Q: What does r²SCAN0 give for KNb3O8 (space group Cmcm)?
A: The calculated band gap Eg is 5.32 eV.
Measurements on it find an optical gap of 3.06 eV (solid-state synthesis, photocatalyst powder).

Q: What does vdW-DF-cx give for cubic perovskite Cl3MnTl?
A: The volume per atom is 24.1 Å^3/atom.

Task: estimate the vdW-DF2 result for NiCr2O4 (space group Fd-3m).
Answer: magnetic moment per atom 0.57 μB/atom
Experimentally, it has a saturation moment per atom of 0.0471 μB (spinel).

Q: What does GGA-PBE give for L10 RhTi?
A: The volume per atom is 15.0 Å^3/atom.
When RhTi (P4/mmm) is measured, the volume is 14.60 Å³/atom (diffraction).

Task: estimate the HSEsol result for BaS2Sn (space group P2_1/c).
Answer: volume per atom 28.2 Å^3/atom
Experiment gives BaS2Sn (P21/c) a volume of 28.57 Å³/atom (diffraction).

Q: What does vdW-DF3-opt2 give for AlB2-type B2Mn (remark: in its own antiferromagnetic order)?
A: The magnetic moment per atom is 0.00 μB/atom.
Measurements on it find a saturation moment per atom of 0.0633 μB (AlB2 type).

Q: What does GGA-PBE give for Mn2Ta (space group P6_3/mmc)?
A: The lattice parameter a is 4.807 angstrom and the unit-cell edge length c is 7.925 angstrom.
Measurements on it find a = 4.86, c = 7.94 Å (MgZn2 type (C14)).

Task: estimate the GGA-PBEsol result for Fe5O12Y3 (space group Ia-3d) (remark: of the electrons alone, at long wavelengths).
Answer: optical refractive index 3.29 and Δn 0.000
Experimentally, Fe5O12Y3 (Ia-3d) has a refractive index of 2.22 (single crystal, at 1153 nm).

Task: estimate the r²SCANh result for Co3O4 (space group Fd-3m).
Answer: volume per atom 9.3 Å^3/atom
Experimentally, Co3O4 (Fd-3m) has a volume of 9.43 Å³/atom (301 K, diffraction).

Task: estimate the r²SCAN+rVV10 with independent particles and G0W0's gap, where absorption reaches 1 per μm result for B1 ClRb (on the r2SCAN+rVV10 structure).
Answer: calculated optical band gap energy 8.33 eV
In experiments on it, the band gap is 8.2 eV (rocksalt, 80 K, direct, Γ15(3/2)-Γ1 interband threshold, optical absorption).

Task: estimate the HSE06 result for zircon-type LuO4P.
Answer: calculated band gap Eg 7.99 eV
Experiment gives it a band gap of 8.3 eV.

Q: What does HSE06 give for Al20LaV2 (space group Fd-3m)?
A: The volume per atom is 16.6 Å^3/atom.
In experiments on it, the volume is 16.99 Å³/atom (293 K, diffraction).

Task: estimate the r²SCANh result for D024 Pd3Ti (space group P6_3/mmc).
Answer: E_f -0.70 eV per atom
As measured, it has a formation enthalpy of -260 kJ/mol.

Task: estimate the revPBE result for FeGeH6O6 (space group P1).
Answer: E_f -0.99 eV per atom

Task: estimate the rVV10 result for CuK2NbS4 (space group Fddd).
Answer: volume per atom 25.9 Å^3/atom
In experiments on CuK2NbS4 (Fddd), the volume is 26.50 Å³/atom (diffraction).

Q: What does LAK give for linnaeite (Co3S4)?
A: The volume per atom is 16.2 Å^3/atom.
Experiment gives it a volume of 14.91 Å³/atom (diffraction).